{"compound": "Co2MnS6", "space_group": "Pnnm", "method": "DFT-PBE", "highest magnetic moment on any atom [Bohr magnetons]": 0.50, "magnetic polarization J [T]": 0.09, "absolute spin polarisation at the Fermi level [%]": 62, "energy by which FM order is favored over the best competing order [meV per magnetic atom]": 3}
{"compound": "CsAuO2", "space_group": "#71", "method": "DFT (r2SCAN)", "ΔHf [eV atom⁻¹]": -0.89}
{"compound": "Na3ScCl6", "space_group": "#131", "method": "r2SCAN+rVV10", "total magnetic moment per atom [Bohr magnetons per atom]": 0.00}
{"compound": "LaCo3", "space_group": "#166", "method": "DFT (r2SCAN)", "ΔHf [eV atom⁻¹]": -0.04}
{"compound": "Co3O4 (cobaltosic oxide)", "space_group": "#186", "method": "DFT (r2SCAN)", "volume [A^3/atom]": 9.2, "experimental value": "Co3O4 (Fd-3m): volume 9.37 Å³/atom (diffraction)"}
{"compound": "NbVBr2Cl4", "space_group": "#5", "method": "r2SCAN+U+rVV10", "highest magnetic moment on any atom [Bohr magnetons]": 2.39, "magnetic polarization J [T]": 0.00}
{"compound": "Ti6RhIn", "space_group": "#200", "method": "DFT-PBE", "ΔHf [eV atom⁻¹]": -0.25}
{"compound": "SrZnSi2O6", "space_group": "#1", "method": "DFT-PBE", "ΔHf [eV atom⁻¹]": -2.54}
{"compound": "HfZrIr2Sn2", "space_group": "P-6", "system": "(10-10) surface", "method": "DFT (r2SCAN)", "specific surface energy [J m⁻²]": 1.73}
{"compound": "La2Ni4Zn3", "space_group": "#166", "method": "DFT-PBE", "volume [A^3/atom]": 16.8}
{"compound": "Mn2Ni2Al", "space_group": "#139", "method": "r2SCAN+rVV10", "density ρ [g/cm³]": 6.90, "energy relative to the most stable decomposition products [meV/atom]": 16, "cohesive energy (E_coh) [eV atom⁻¹]": 4.48, "density of states at the Fermi energy [per eV per atom]": 0.45}
{"compound": "NiPdF4", "space_group": "#14", "method": "DFT (r2SCAN)", "density ρ [g/cm³]": 5.39, "energy relative to the most stable decomposition products [meV/atom]": 12, "cohesive energy (E_coh) [eV atom⁻¹]": 3.87}